DFT results

intermetallic Ca2Pd3Ag [R-3m]
functional: r²SCAN
average volume per atom: 19 Å3/atom

RbCd4P2Bi [R-3m]
functional: HSE
average volume per atom: 28 Å3/atom

tantalum diboride (TaB2) [I4_1/amd]
functional: LAK
average volume per atom: 9 Å3/atom
expt.: TaB2 (P6/mmm): volume = 8.81 Å³/atom (diffraction)

Au2Ga2S3Se [C2]
functional: PET-OMAD-S (machine-learned potential)
average volume per atom: 21 Å3/atom

NaLiTeO4 [I-4], +0.8% uniaxial strain along [110]
functional: PBEsol+D3(BJ)
average volume per atom: 15 Å3/atom

Ga2TiO5 [Cmcm]
functional: GGA-PBEsol
average volume per atom: 11 Å3/atom

Mg2AgSb (magnesium silver antimonide) [Fm-3m]
functional: PET-MAD-S 1.6 (machine-learned potential)
average volume per atom: 21 Å3/atom

intermetallic Co4Ni2AlIn5 [I4/mmm]
functional: vdW-DF-cx
average volume per atom: 15 Å3/atom

alpha-Ti [P63/mmc]
functional: HSE12
average volume per atom: 17 Å3/atom
expt.: volume = 17.66 Å³/atom (diffraction)

intermetallic Mo5W3 [Cmmm]
functional: GGA-PBEsol
average volume per atom: 15 Å3/atom

MgIn2SiN4 [I-42m]
functional: LDA
average volume per atom: 13 Å3/atom

Sr2HfZrP4 (strontium hafnium zirconium phosphide) [P2/m]
functional: r²SCAN
average volume per atom: 23 Å3/atom

K2CdSnS4 (potassium cadmium tin sulfide) [I-42m]
functional: SevenNet-l3i5 (machine-learned potential)
average volume per atom: 27 Å3/atom

NaMgAs [R-3m]
functional: GGA-PBEsol
average volume per atom: 23 Å3/atom
expt.: NaMgAs (P4/nmm): volume = 23.18 Å³/atom (diffraction)

1T-niobium diselenide [P-3m1], uniaxial strain ε = +1.5% along [1-100]
functional: HSE06+D3(BJ)
average volume per atom: 20 Å3/atom
expt.: unstrained NbSe2 (P-6m2): volume = 21.56 Å³/atom (diffraction)

Ga3P2Sb [P3m1]
functional: r²SCAN
average volume per atom: 23 Å3/atom

Sr3Sc2O6 (strontium scandium oxide) [I4/mmm], under biaxial strain of +1.2% in the (001) plane
functional: r²SCAN
average volume per atom: 15 Å3/atom

Y3MgPt4Sb4 (yttrium magnesium platinum antimonide) [P-43m]
functional: GGA-PBEsol
average volume per atom: 23 Å3/atom

2H-tin(IV) sulfide
functional: LDA
average volume per atom: 22 Å3/atom

Zr4CO3 [Pm-3m]
functional: MS2
average volume per atom: 12 Å3/atom

SiGe [Fmmm], under biaxial strain of -1% in the (001) plane
functional: GGA-PBEsol
average volume per atom: 22 Å3/atom

Rh6CuNiAl4 [I4/mmm]
functional: r²SCAN
average volume per atom: 13 Å3/atom

MgCdZnSe3 (magnesium cadmium zinc selenide) [Imm2]
functional: GGA-PBEsol
average volume per atom: 25 Å3/atom

selenium trioxide (SeO3) [P6_322]
functional: TM
average volume per atom: 9 Å3/atom
expt.: SeO3 (P-421c): volume = 15.32 Å³/atom (diffraction)